First-principles data

Experimentally, unstrained PbO2 (P42/mnm) has a highest zone-centre phonon of 653 cm⁻¹ (Raman). Calculations on plattnerite (lead dioxide) (+1.6% strain applied along the [110] axis) with PET-OMat-S (machine-learned potential) (remark: without LO-TO splitting) yield a highest-frequency Γ mode without LO–TO splitting of 561 cm⁻¹. Calculations on calcio-olivine (dicalcium silicate) (biaxially strained by +2% in the (100) plane) with GGA-PBEsol yield a computed VBM–CBM gap of 4.16 eV. Calculations on PbTiO3 (R3m) (+2% uniaxial strain along [0001]) with r²SCAN yield a computed direct band gap of 2.690 eV. With PW91, we obtain for SnSi<sub>3</sub> (P3m1) (biaxially strained by -0.8% in the (0001) plane) a computed VBM–CBM gap of 0.00 eV. With PBE+D3(BJ), we obtain for MoReS<sub>4</sub> (P-3m1) (under 2 GPa pressure) an average DOS within approximately ±0.4 eV of the Fermi level of 0.434 states/eV per atom. Calculations on Cr7AgO12 (Im-3) with PBE+U yield a volume per atom of 10.4 Å^3/atom. Experiment gives unstrained Sb2Te3 (R-3m) a volume of 31.97 Å³/atom (302 K, diffraction). Calculations on Sb<sub>2</sub>Te<sub>3</sub> (antimony telluride) (R-3m) (biaxially strained by +3% in the (0001) plane) with r2SCAN+rVV10 yield a volume per atom of 33.7 Å^3/atom. When SiC (F-43m) is measured, the electron mass is 0.32 m_e (3C, conductivity). Calculations on 3C-silicon carbide with optB88-vdW yield a conduction-band effective mass of 0.29 m_e. With GGA-PBE, we obtain for MnFePtNi (Pmmm) (+2.4% biaxial strain in the (010) plane) a unit-cell parameter a of 3.753 Å, a cell length b of 3.648 Å, a unit-cell parameter c of 3.888 Å, a mass per unit volume of 11.37 g/cm³, an average nearest-neighbour interatomic distance of 2.617 Å and a min. Pt–1NN distance of 2.617 Å. Experimentally, unstrained CsPd2F5 (Imma) has a volume of 17.03 Å³/atom (diffraction). Calculations on CsPd<sub>2</sub>F<sub>5</sub> (Imma) (biaxially strained by +1.5% in the (001) plane) with GGA-PBE yield a volume per atom of 18.6 Å^3/atom. Calculations on HfSnO<sub>4</sub> (I4<sub>1</sub>/amd) with GGA-PBE yield a computed VBM–CBM gap of 2.40 eV. With GGA-PBE, we obtain for NiMo<sub>2</sub> (Fm-3m) an average DOS within approximately ±0.2 eV of the Fermi level of 1.262 states/eV per atom. When BN (F-43m) is measured, the volume is 5.91 Å³/atom (diffraction). Calculations on w-boron nitride with PW91 yield a volume per atom of 6.0 Å^3/atom. Calculations on TiCr<sub>2</sub>MoN<sub>4</sub> (Pmm2) with SevenNet-0 (machine-learned potential) yield a volume per atom of 9.3 Å^3/atom. With GGA-PBEsol, we obtain for C15 ZrZn2 (Fd-3m) an average DOS within approximately ±0.2 eV of the Fermi level of 1.234 states/eV per atom, a shear modulus (VRH average) of 58.37 GPa, a Young's modulus (Voigt–Reuss–Hill average) of 150.2 GPa, a C<sub>11</sub> of 194.2 GPa, a C<sub>12</sub> of 78.87 GPa and a C<sub>44</sub> of 58.83 GPa. Calculations on Cu<sub>2</sub>MgSnS<sub>4</sub> (copper magnesium tin sulfide) (P-3m1) with GGA-PBE yield a mass per unit volume of 3.545 g/cm³, an average nearest-neighbour interatomic distance of 2.248 Å, a unit-cell parameter a of 3.923 Å, a unit-cell parameter c of 14.00 Å and a Sn-site bond length averaged over the 6 nearest neighbours of 2.692 Å. Calculations on S (P3121) (+1.6% biaxial strain in the (11-20) plane) with r2SCAN+D4 yield an elastic strain energy of 2.819 meV/atom and an average in-plane stress (σ<sub>xx</sub> + σ<sub>yy</sub>)/2 (tensile > 0) of 1.107 GPa. With GGA-PBE, we obtain for Al<sub>8</sub>P<sub>7</sub>As (R3m) (under biaxial strain of +1.5% in the (0001) plane, other dimensions fixed) a conduction-band effective mass of 0.34 m_e. Calculations on rutile-type silica with non-SCC DFTB (tight binding) yield an E − E(Cc) of 157.8 meV/atom. With PET-MAD-S 1.6 (machine-learned potential), we obtain for Al<sub>2</sub>AsN (P4/mmm) (-3% strain applied along the [100] axis) (remark: without LO-TO splitting) a highest-frequency Γ mode without LO–TO splitting of 498 cm⁻¹. With LDA, we obtain for ScBN<sub>2</sub> (Pmm2) (remark: doubtful: the gap is so narrow that the bands may be inverted) a hole effective mass m<sub>h</sub>* harmonically averaged over directions of 1.237 m_e. With revPBE+D3(BJ), we obtain for Ga<sub>4</sub>AlP<sub>5</sub> (Imm2) (biaxially strained by -1.2% in the (001) plane) a hole effective mass m<sub>h</sub>* harmonically averaged over directions of 0.241 m_e. Calculations on a 2D sheet of Cd<sub>2</sub>In<sub>2</sub>O<sub>5</sub> with GGA-PBEsol yield an electron affinity of 6.81 eV. Calculations on LiCoSc2 (Fm-3m) with GGA-PBEsol yield a ΔE<sub>f</sub> of -0.15 eV/atom.